Simulation summary

formula & space group & case & theory & remark & result & experiment \\
\hline
InGaNAs & P3m1, no. 156 & (11$\bar{2}$0) surface plane, 3.7 Å thin film & PBE+D3(BJ) & - & EA 3.22 eV & - \\
scandium bismuth iron oxide ScBi$_2$FeO$_6$ & R3, no. 146 & - & r2SCAN & not the ground state & net magnetic moment μ 0.50 μ_B/atom & - \\
palladium nickel germanide PdNiGe$_2$ & - & film with its surfaces parallel to the (100) planes, around 9 Å in thickness, indices relative to the ordered structure's axes & PBEsol & - & WF 4.69 eV & - \\
ordered Sn$_{0.5}$Ge$_{0.5}$S & Pmn2$_1$, no. 31 & bismuth-for-tin substitution (BiSn), doped with 25% bismuth & r2SCAN & - & calculated largest gap near E$_F$ 0.267 eV; calculated gap between the highest occupied and lowest unoccupied levels 0.000 eV & - \\
tantalum tungsten carbide TaWC$_2$ & C2/m, no. 12 & (010) surface plane, 6.2 Å thin film & PBE & - & calculated energy gap 0.00 eV & - \\
ordered Al$_{0.5}$Ga$_{0.5}$N & P3m1, no. 156 & titanium-for-aluminum substitution (TiAl) (site 3 of 3), doped with 8.33% titanium & PBEsol & - & unit-cell parameter a 3.160 angstrom; unit cell dimension c 15.30 angstrom; mean dopant–neighbour distance over the 4 closest atoms 1.977 angstrom; per-atom volume change ΔV/V$_0$ 0.903 % & - \\
In3Al2P4Sb & Cm & (010) surface, 4.1 Å film & HSE06@PBE & - & EA 3.61 eV & - \\
magnesium scandium gallium oxide MgScGaO$_4$ & R3m, no. 160 & (11$\bar{2}$0) surface plane, 8.2 Å thin film & PBEsol & - & ionization energy 5.70 eV & - \\
ordered Ge$_{0.1875}$Si$_{0.8125}$ & Cm, no. 8 & neutral vacant germanium site (VGe) (next to 3 Ge and 1 Si), Ge-rich environment, 32 atoms per supercell & LDA & doubtful: it includes the strain energy of another functional's geometry & defect formation energy 2.66 eV & - \\
zirconium copper silicide ZrCuSi$_2$ & P4/nmm, no. 129 & - & r2SCAN & doubtful & mean density of states in a window of roughly ±0.4 eV centred on E$_F$ 0.331 states/eV per atom & - \\
ordered Hf$_{0.5}$Ti$_{0.5}$O$_2$ & Pmn2$_1$, no. 31 & (100) surface plane, 7.8 Å thin film & PBEsol & - & EA 3.50 eV & - \\
GaAl3N4 & Pm & Si substituting for Al (site 1 of 3), 1 in 12 & PBEsol & - & calculated largest gap near E$_F$ 3.382 eV; calculated gap between the highest occupied and lowest unoccupied levels 0.000 eV & Al0.75Ga0.25N (alloy, wurtzite, P63mc): band gap = 5.25 eV (film, 300 K, deep-UV photoluminescence) \\
CuNi$_3$Sn$_2$ intermetallic & - & film with its surfaces parallel to the (001) planes, ~13 Å thick ({001} of the parent tetragonal lattice), outermost Sn replaced by In & PBEsol+SOC & - & mean density of states in a window of roughly ±0.2 eV centred on E$_F$ 0.690 states/eV per atom & - \\
ruthenium iridium oxide RuIrO$_4$ & P$\bar{4}$2$_1$m, no. 113 & neutral ruthenium-on-iridium antisite (RuIr), 24-atom cell, μ$_i$ = μ$_i$(pure element) & MACE-MPA-0 (machine-learned potential) & - & defect formation energy -0.75 eV & - \\
ordered Cd$_{0.5}$Hg$_{0.5}$S & Pmn2$_1$, no. 31 & - & HSE06@PBE & - & calculated E$_g$ (direct) 1.220 eV & - \\
monoclinic cobalt monogermanide & - & (100) surface plane, 11.6 Å thin film & PBE & - & average nearest-neighbor distance 2.373 angstrom; height difference between the highest and lowest nuclei in the film 10.21 angstrom; shortest interatomic distance d$_{min}$ 2.307 angstrom & - \\
InGaO$_3$ II & - & (10$\bar{1}$0) surface plane, 8.6 Å thin film & PBEsol & - & average nearest-neighbor distance 1.965 angstrom; height difference between the highest and lowest nuclei in the film 7.837 angstrom; shortest interatomic distance d$_{min}$ 1.826 angstrom & - \\
In$_3$Al$_3$P$_3$Sb$_2$As & P31m, no. 157 & (10$\bar{1}$0) surface plane, 6.3 Å thin film & PBE & - & EA 4.53 eV & - \\
LiSbO$_2$ & P4mm, no. 99 & isolated sheet, number of layers: 4 & HSE06@PBE & - & calculated E$_g$ (direct) 2.553 eV & - \\
C54 TiSi2 & Fddd & (001) surface, 4.3 Å film & LDA & doubtful: it includes the strain energy of another functional's geometry & surface energy σ 2.17 J/m^2 & - \\
ZnPt intermetallic & P2$_1$3, no. 198 & (001) surface plane, 7.3 Å thin film & PET-OMat-S (machine-learned potential) & - & surface energy σ 1.14 J/m^2 & - \\
Cu2Sb-type manganese aluminum germanide & P4/nmm, no. 129 & (100) surface plane, 9.7 Å thin film & vdW-DF2 & - & mean density of states in a window of roughly ±0.2 eV centred on E$_F$ 0.523 states/eV per atom; spin polarization P close to the Fermi level -9.24 %; largest single-site spin moment (m$_{max}$) 2.897 Bohr magnetons & - \\
Sn2PtSSe5 & P3m1 & As substituting for S, 1 in 4 & LDA & doubtful: it includes the strain energy of another functional's geometry & substitutional energy 0.39 eV & - \\
corundum-type indium sesquioxide & R$\bar{3}$c, no. 167 & (0001) surface plane, 4.8 Å thin film & WC & doubtful: it includes the strain energy of another functional's geometry & surface energy σ 1.23 J/m^2 & - \\